* Mg5Rh4In (space group P4/mmm): DFT (r2SCAN) D(E) averaged from about 0.4 eV below to about 0.4 eV above EF 0.462 states/eV per atom
* LaAu2GaSi (space group P4/nmm): DFT-PBEsol (remark: without LO-TO splitting) top zone-centre optical mode 351 cm^-1
* YAgS2 (space group P-421m): DFT (r2SCAN) a-axis length 6.541 Å, unit-cell edge length c 4.092 Å, theoretical density 4.949 g/cm3, mean distance to the closest neighbouring atom 2.635 Å, mean bond length at the S site for 5-fold coordination 2.697 Å
* Fe12CoGe3 (space group Pm-3m): WC D(E) averaged from about 0.4 eV below to about 0.4 eV above EF 1.065 states/eV per atom, degree of spin polarisation around EF -9.05 %, largest atomic spin magnetic moment 2.378 μB
* SrPt2As2 (space group P21/c), (010) facet, 6.7 Å thick film: DFT-PBEsol specific surface energy 0.84 J/m2
* ZrTi3O8 (space group Pm): TASK median energy of optical excitations 7.333 eV
* Pu4Sb3P (space group Pm-3m): HSE12s D(E) averaged from about 0.4 eV below to about 0.4 eV above EF 0.471 states/eV per atom, degree of spin polarisation around EF 78.75 %, largest atomic spin magnetic moment 5.049 μB
* Zr5AgSn3 (space group P63/mcm), Au substituting for Ag, 1 in 4: r2SCAN+SOC (remark: doubtful: it includes the strain energy of another functional's geometry) substitutional energy -1.01 eV
* TiNbTa4Ni2Al16 (space group Fmm2): SOGGA (remark: doubtful: it includes the strain energy of another functional's geometry) E_f -0.23 eV atom⁻¹
* FeGe2 (space group I4/mcm), Ni dopant on a Fe site (Ni_Fe), 1 out of 8: PBEsol+DMFT maximum dynamically screened moment of a d shell in the paramagnetic state 1.191 μB, largest unscreened (instantaneous) d-shell local moment 1.982 μB
* Ta5W3 (space group R32): DFT (r2SCAN) theoretical density 17.19 g/cm3, mean distance to the closest neighbouring atom 2.669 Å, a-axis length 7.371 Å, unit-cell edge length c 8.973 Å, mean bond length at the Ta site for 12-fold coordination 2.956 Å, mean bond length at the W site for 12-fold coordination 2.982 Å
* La2AgSi2 (space group P4/mbm), neutral Ag on the Si site (Ag_Si), cell size N_atoms = 30: hybrid DFT (HSE06) D(E) averaged from about 0.4 eV below to about 0.4 eV above EF 0.476 states/eV per atom
* Hf3Zr3C2P2 (space group Cm): PET-OMAD-S (machine-learned potential) VRH shear modulus G 102.7 GPa, Young's modulus (Voigt–Reuss–Hill average) 254.3 GPa, highest Γ-point phonon frequency of the simulation cell 627.0 cm^-1, ΔE_mix vs. Cmcm Zr3CP and Cmcm Hf3CP -1.001 meV per atom, Poisson's ratio νH in the Hill approximation 0.239, speed of sound (longitudinal, polycrystalline) 5.650 km s⁻¹
* Sr2H3B5O11 (space group C2), F substituting for O (site 6 of 6), 1 in 22: hybrid DFT (HSE06) (remark: doubtful: the result may have an error that comes from the set-up or the analysis) largest atomic spin magnetic moment 0.039 μB
* Sn3Te (space group P4/mmm): r2SCAN+SOC D(E) averaged from about 0.4 eV below to about 0.4 eV above EF 0.418 states/eV per atom
* MgZn2Te3 (space group Cc): DFT (r2SCAN) a-axis length 7.630 Å, lattice constant b 13.25 Å, unit-cell edge length c 7.612 Å
* Ta2VO6 (space group P42/mnm): DFT (r2SCAN) (remark: not the ground state) atomic volume 11.5 Å³/atom; vs expt.: volume = 11.05 Å³/atom (diffraction)
* ZrNiCuAl (space group P-3m1), neutral Ni-site vacancy (V_Ni), cell size N_atoms = 32: DFT (r2SCAN) D(E) averaged from about 0.4 eV below to about 0.4 eV above EF 0.526 states/eV per atom
* Zn8S4Se3Te (space group Pmm2), neutral Se on the S site (Se_S) (site 2 of 2), cell size N_atoms = 32: DFT-PBEsol computed widest band gap in the vicinity of the Fermi level 0.919 eV, computed energy of the lowest unoccupied state relative to the highest occupied state 0.919 eV
* Pb4SnSe2Te3 (space group Imm2), (010) facet, 12.6 Å thick film: r2SCAN+rVV10 (remark: doubtful: the k-points may have missed a band edge, or a crossing of bands) electron affinity χ 3.35 eV
* MoBrCl3 (space group C2/m): r2SCAN+rVV10 atomic volume 24.2 Å³/atom
* TiMoMn4 (space group F-43m), Sc dopant on a Ti site (Sc_Ti), 1 out of 4: hybrid DFT (HSE06) substitutional energy 0.72 eV
* Mg3ZnC4N8 (space group C2): hybrid DFT (HSE06) theoretical density 2.227 g/cm3, mean distance to the closest neighbouring atom 1.424 Å, a-axis length 10.56 Å, lattice constant b 8.982 Å, unit-cell edge length c 5.477 Å, β angle of the conventional unit cell 121.1 deg
* AuAsTe (space group Pca21): rVV10 softest optical mode frequency at q = 0 (negative if unstable) 22.52 cm^-1
* Nb4NiP (space group P4/mcc): DFT (r2SCAN) E_f -0.50 eV atom⁻¹
* Mg4Au3Cu (space group R-3m): MACE-MPA-0 (machine-learned potential) atomic volume 17.4 Å³/atom
* CdZn3S3Se (space group Pma2), Cu substituting for Cd, 1 in 4: hybrid DFT (HSE06) (remark: doubtful: it includes the strain energy of another functional's geometry) substitutional energy 1.84 eV
* Ta2CN (space group P-6m2), (11-20) facet, 6.0 Å thick film: DFT (LDA) (remark: doubtful: it includes the strain energy of another functional's geometry) specific surface energy 3.36 J/m2
* CoCu6Al (space group R-3m), (11-20) facet, 4.0 Å thick film: hybrid DFT (HSE06) (remark: doubtful: it includes the strain energy of another functional's geometry) specific surface energy 1.40 J/m2
* InAuZrTe3 (space group Cmcm), (010) facet, 22.4 Å thick film: SG4 D(E) averaged from about 0.2 eV below to about 0.2 eV above EF 0.160 states/eV per atom
* Nb2RhAu2 (space group Immm): DFT-PBEsol bulk modulus 215 GPa
* Mo2Co3Si4 (space group Imm2), (010) surface, 5.8 Å film: DFT-PBEsol D(E) averaged from about 0.2 eV below to about 0.2 eV above EF 0.725 states/eV per atom